Computed values

half-Heusler LuNiSb was studied in r2SCAN meta-GGA, where its volume equals 20.2 Å3/atom. When LuNiSb (F-43m) is measured, the volume is 20.04 Å³/atom (diffraction). tetragonal TlGaSSe in P4/mmm, No. 123 was studied in PET-OMat-S (machine-learned potential) (remark: without LO-TO splitting), where its highest optical phonon frequency at Γ equals 180 cm^-1.